MACE-MPA-0 (machine-learned potential) gives orthorhombic Rb₄Al₅In (No. 44) (biaxially strained by +2% in the (001) plane) an average volume per atom of 34 Å³ per atom.

DFT-PBEsol predicts that tetragonal BeCaO₂ (No. 122) has an average volume per atom of 10 Å³ per atom.

r2SCAN+rVV10 gives LaPt (P63/mmc) an average volume per atom of 26 Å³ per atom.

rigid-ion Morse (force field) gives orthorhombic BaSrTi₂O₆ (No. 25) (remark: doubtful) an average volume per atom of 12 Å³ per atom.

BEEF-vdW gives TiNb2Mo3 (Cmmm) (+0.75% biaxial strain in the (010) plane) an average volume per atom of 17 Å³ per atom.

PET-OMat-S (machine-learned potential) gives tetragonal TaCoNiGa (No. 131) an average volume per atom of 13 Å³ per atom.

DFT-r2SCAN gives CuMnZrS4 (Imma) an average volume per atom of 19 Å³ per atom.

DFT-PBEsol predicts that CoIr2Zn (P4mm) has an average volume per atom of 13 Å³ per atom.

DFT (LDA) predicts that Au2SnSb2 (R-3m) (-1.5% biaxial strain in the (0001) plane) has an average volume per atom of 23 Å³ per atom.

DFT-PBEsol gives tetragonal LuCu₂O₄ (No. 88) (-2% uniaxial deformation along [001]) an average volume per atom of 10 Å³ per atom.

DFT-PBEsol predicts that hexagonal Co₃Ni (No. 187) (biaxially strained by +0.5% in the (0001) plane) has an average volume per atom of 11 Å³ per atom.

PET-OMat-S (machine-learned potential) predicts that Ag2CdBr2I2 (P1) has an average volume per atom of 37 Å³ per atom.

PET-MAD-S 1.6 (machine-learned potential) predicts that α-CsPbBr₃ has an average volume per atom of 42 Å³ per atom. Experiment gives CsPbBr3 (Pm-3m) a volume of 40.45 Å³/atom (diffraction).

SevenNet-l3i5 (machine-learned potential) gives monoclinic K₇Ag₅Sb₄O₁₆ (No. 3) an average volume per atom of 16 Å³ per atom.

PET-OMat-S (machine-learned potential) gives tetragonal Fe₂Ni₁₂GaGe (No. 139) an average volume per atom of 11 Å³ per atom.

DFT-PBEsol predicts that cubic LiNbRhGa (No. 216) has an average volume per atom of 14 Å³ per atom.

DFT-PBEsol predicts that monoclinic Nb₂PdS₄ (No. 12) has an average volume per atom of 17 Å³ per atom.

DFT-PBEsol gives 87R-SiC an average volume per atom of 10 Å³ per atom. In the lab, it shows a volume of 10.35 Å³/atom (diffraction).

PET-OMAD-S (machine-learned potential) predicts that B5Al3N4As4 (R3m) has an average volume per atom of 12 Å³ per atom.

DFT-r2SCAN predicts that orthorhombic CaAlNO (No. 29) has an average volume per atom of 13 Å³ per atom.

MACE-MPA-0 (machine-learned potential) gives Fe2Si (P-3m1) (+0.5% biaxial strain in the (0001) plane) an average volume per atom of 11 Å³ per atom.

DFT-r2SCAN gives monoclinic Cu₂GaAlO₂Se₂ (No. 5) an average volume per atom of 16 Å³ per atom.

r2SCAN+D3(BJ)-ATM predicts that A15 Nb₃Al has an average volume per atom of 17 Å³ per atom.

DFT-PBEsol gives In4PAsSb2 (Pmm2) an average volume per atom of 31 Å³ per atom.

MACE-MPA-0 (machine-learned potential) predicts that rhombohedral RuCo₂Ni₂Si₁₀ (No. 160) has an average volume per atom of 14 Å³ per atom.

DFT-r2SCAN gives tetragonal WO₃ (No. 113) (-0.8% uniaxial deformation along [001]) an average volume per atom of 14 Å³ per atom. Experimentally, unstrained WO3 (P21/c) has a volume of 13.22 Å³/atom (diffraction).

DFT (LDA) gives BaMgAuSi2 (I-4m2) an average volume per atom of 21 Å³ per atom.

PET-OMat-S (machine-learned potential) gives rhombohedral Mn₃Cr₅Fe₃Si₅ (No. 160) (biaxially strained by -3% in the (0001) plane) an average volume per atom of 11 Å³ per atom.

DFT-PBEsol predicts that orthorhombic Mg₄Mo₃WN₈ (No. 44) has an average volume per atom of 10 Å³ per atom.

DFT-HSE06 predicts that orthorhombic NbPdSi (No. 62) has an average volume per atom of 15 Å³ per atom.

PET-OMat-S (machine-learned potential) predicts that orthorhombic Sr₂LiAuIn₄ (No. 38) has an average volume per atom of 27 Å³ per atom.

DFT-r2SCAN gives orthorhombic Sc₂Ga₃ (No. 71) an average volume per atom of 19 Å³ per atom.